Calculated properties

InGaAl3P5 (Imm2, #44) by DFT-PBEsol → a 3.918 Å, lattice parameter b 3.922 Å, cell parameter along the c axis 27.73 Å, crystal density 3.277 g/cm3, mean distance to the closest neighbouring atom 2.386 Å, distance from indium to the closest atom in its first coordination shell 2.510 Å
Zr2N2O (P1, #1), -3% strain applied along the [001] axis by DFT-PBE → a 5.519 Å, lattice parameter b 5.564 Å, cell parameter along the c axis 9.953 Å, crystal density 5.875 g/cm3, mean distance to the closest neighbouring atom 2.090 Å, distance from zirconium to the closest atom in its first coordination shell 2.050 Å
G-phase Ta6Ni16Si7 by DFT-PBE → a 11.23 Å [expt.: a = 11.215 Å (Th6Mn23 type (G phase))]
GaAlWO6 (P-421m, #113), biaxially strained by -0.5% in the (001) plane by DFT-PBE → a 4.565 Å, cell parameter along the c axis 8.880 Å, crystal density 6.759 g/cm3, mean distance to the closest neighbouring atom 1.918 Å, distance from gallium to the closest atom in its first coordination shell 1.968 Å, longest Ga bond length in the first coordination shell 2.033 Å
InBa2NbO6 (P4/mmm, #123) by DFT-r2SCAN → a 4.143 Å, cell parameter along the c axis 8.433 Å, crystal density 6.635 g/cm3, mean distance to the closest neighbouring atom 2.184 Å, distance from barium to the closest atom in its first coordination shell 2.850 Å, longest Ba bond length in the first coordination shell 3.065 Å
MgZnO2 (Cm), +3% uniaxial strain along [001] by DFT-PBE → a 10.55 Å, lattice parameter b 6.518 Å, cell parameter along the c axis 7.957 Å, crystal density 4.083 g/cm3, mean distance to the closest neighbouring atom 1.995 Å, distance from zinc to the closest atom in its first coordination shell 2.005 Å
CuGaCl4 (Cmmm, #65), external pressure of 6 GPa by DFT-PBEsol → a 7.688 Å, lattice parameter b 8.138 Å, cell parameter along the c axis 3.493 Å, crystal density 4.180 g/cm3, mean distance to the closest neighbouring atom 2.329 Å, distance from copper to the closest atom in its first coordination shell 2.342 Å
HfTiTaN3 (P3m1, #156) by DFT (LDA) → a 3.064 Å, cell parameter along the c axis 7.511 Å, crystal density 12.21 g/cm3, mean distance to the closest neighbouring atom 2.152 Å
HFeS2 (Cmcm, #63), external pressure of 6 GPa by DFT-PBEsol (remark: doubtful) → a 3.267 Å, lattice parameter b 14.47 Å, cell parameter along the c axis 4.306 Å, crystal density 3.946 g/cm3, mean distance to the closest neighbouring atom 1.886 Å, distance from hydrogen to the closest atom in its first coordination shell 1.597 Å
Al4ZrC4 (P-3m1), at 4 GPa by DFT-r2SCAN → a 3.318 Å, cell parameter along the c axis 21.83 Å, crystal density 3.945 g/cm3, mean distance to the closest neighbouring atom 2.027 Å, distance from aluminum to the closest atom in its first coordination shell 1.903 Å, longest Al bond length in the first coordination shell 2.162 Å [expt.: Al4ZrC4 (P-3m1) at ambient pressure: a = 3.325, c = 21.972 Å (X-ray powder diffraction)]
SnSi5 (Imm2, #44), external pressure of 1 GPa by DFT-PBEsol → a 3.949 Å, lattice parameter b 11.85 Å, cell parameter along the c axis 5.603 Å, crystal density 3.284 g/cm3, mean distance to the closest neighbouring atom 2.376 Å, distance from tin to the closest atom in its first coordination shell 2.539 Å
Tm4NiGa6Sn6 (Im-3m, #229) by DFT-PBE → a 9.061 Å
BaPbOS (R3m, #160), +1% strain applied along the [0001] axis by DFT-PBE → a 4.108 Å, cell parameter along the c axis 20.67 Å, crystal density 6.472 g/cm3, mean distance to the closest neighbouring atom 2.767 Å, distance from lead to the closest atom in its first coordination shell 2.879 Å, longest Pb bond length in the first coordination shell 2.966 Å
Ta3Si5 (P4/mmm, #123), external pressure of 15 GPa by DFT-r2SCAN → a 3.901 Å, cell parameter along the c axis 7.269 Å, crystal density 10.26 g/cm3, mean distance to the closest neighbouring atom 2.653 Å, distance from tantalum to the closest atom in its first coordination shell 2.640 Å, longest Ta bond length in the first coordination shell 2.758 Å
MoSi4C5 (P3m1, #156), +3% strain applied along the [0001] axis by DFT-PBEsol → a 3.074 Å, cell parameter along the c axis 13.48 Å, crystal density 4.038 g/cm3, mean distance to the closest neighbouring atom 1.906 Å, distance from molybdenum to the closest atom in its first coordination shell 2.025 Å, longest Mo bond length in the first coordination shell 2.148 Å
Ge3C5 (Cm), at 6 GPa by rev-vdW-DF2 → a 11.45 Å, lattice parameter b 3.080 Å, cell parameter along the c axis 5.322 Å, crystal density 4.944 g/cm3, mean distance to the closest neighbouring atom 1.610 Å, distance from carbon to the closest atom in its first coordination shell 1.353 Å
LiCrPBr (P3m1), +3% biaxial strain in the (0001) plane by DFT-PBEsol → a 3.625 Å, cell parameter along the c axis 6.348 Å, crystal density 3.903 g/cm3, mean distance to the closest neighbouring atom 2.537 Å, distance from lithium to the closest atom in its first coordination shell 2.635 Å, lattice strain perpendicular to the (0001) planes -1.968 %
delta-WN (P-6m2), +1.6% biaxial strain in the (0001) plane by DFT-PBEsol → a 2.888 Å, cell parameter along the c axis 2.850 Å, crystal density 15.95 g/cm3, mean distance to the closest neighbouring atom 2.194 Å, distance from tungsten to the closest atom in its first coordination shell 2.194 Å, longest W bond length in the first coordination shell 2.194 Å [expt.: unstrained WN (hexagonal, P-6m2): density 15940 kg/m³; unstrained WN (simple hexagonal, P-6m2): a = 2.893, c = 2.826 Å (298 K)]
lithium hafnate (C2/m, #12) by DFT (LDA) → a 9.341 Å, lattice parameter b 4.123 Å, cell parameter along the c axis 3.150 Å, crystal density 6.580 g/cm3, mean distance to the closest neighbouring atom 1.944 Å, conventional unit cell angle β 90.39 deg [expt.: Li2HfO3 (Cc): density 6.54 g/cm³ (directly measured, not X-ray density)]
TaWS4 (P-3m1, #164) by r2SCAN+D3(BJ) → a 3.245 Å, cell parameter along the c axis 24.60 Å, crystal density 7.297 g/cm3, mean distance to the closest neighbouring atom 2.435 Å
Hf4Ti3N7 (C2/m, #12), -1% strain applied along the [010] axis by DFT-r2SCAN → a 13.68 Å, lattice parameter b 3.086 Å, cell parameter along the c axis 7.678 Å, crystal density 10.57 g/cm3, mean distance to the closest neighbouring atom 2.166 Å, distance from titanium to the closest atom in its first coordination shell 2.157 Å
PbZrO3 (P4mm), -0.75% biaxial strain in the (001) plane by DFT-PBE → a 4.133 Å, cell parameter along the c axis 4.364 Å, crystal density 7.717 g/cm3, mean distance to the closest neighbouring atom 2.143 Å, distance from oxygen to the closest atom in its first coordination shell 1.974 Å, longest O bond length in the first coordination shell 2.098 Å [expt.: unstrained PbZrO3 (Pbam): density 8.3 g/cm³]
TaVS5 (Pm, #6) by DFT-PBEsol → a 4.594 Å, lattice parameter b 4.149 Å, cell parameter along the c axis 7.345 Å, crystal density 4.654 g/cm3, mean distance to the closest neighbouring atom 2.282 Å, conventional unit cell angle β 91.47 deg
HfNbTi2O8 (Pmmm, #47), external pressure of 16 GPa by DFT-r2SCAN → a 3.005 Å, lattice parameter b 6.505 Å, cell parameter along the c axis 6.533 Å, crystal density 6.438 g/cm3, mean distance to the closest neighbouring atom 1.948 Å, distance from hafnium to the closest atom in its first coordination shell 2.022 Å